DFT results

1. KAlO2 (Fd-3m): r2SCAN meta-GGA average volume per atom 15.9 A^3/atom; vs experimental value: KAlO2 (Pbca): volume = 14.35 Å³/atom (diffraction)